According to SevenNet-l3i5 (machine-learned potential), ZrCrSb2 [P-3m1] (remark: not the ground state) has a lowest Γ-point phonon frequency excluding acoustic modes (imaginary reported as negative) of 111.1 cm^-1.

According to PET-OMat-S (machine-learned potential), YInAlN3 [P3m1] has a C44 of 86.42 GPa, a VRH Poisson's ratio of 0.295, a longitudinal wave velocity of the polycrystalline aggregate of 6.675 km/s, a vt (polycrystal) of 3.599 km/s and a θD from the mean sound velocity of 521.4 K.

According to r²SCAN, NiSi [No. 194] (remark: doubtful: it includes the strain energy of another functional's geometry) has a total energy with respect to the Pmmn structure of 38.58 meV/atom.

At the PBE+U level, Ti3In2MnO9 [C2/m] shows a volume of 13.0 Å³/atom.

At the MACE-MPA-0 (machine-learned potential) level, BaP2Pd2 [No. 139] (initial symmetry I4/mmm) (remark: without LO-TO splitting) shows a highest Γ-point phonon frequency of 289 cm^-1.

At the LDA level, ordered SrHf0.5Zr0.5O3 [No. 87] (-0.5% (001) biaxial strain) shows a hole conductivity effective mass (directional harmonic mean) of 2.304 m0.

At the PBE level, orthorhombic GeNi (-1% (001) biaxial strain) shows a volume of 13.6 Å³/atom. When unstrained GeNi (Pnma) is measured, the volume is 13.40 Å³/atom (diffraction).

According to PBE, Al2O3 [No. 12] (using the Ga2O3 cell parameters) has a lowest Γ-point phonon frequency excluding acoustic modes (imaginary reported as negative) of 135.9 cm^-1.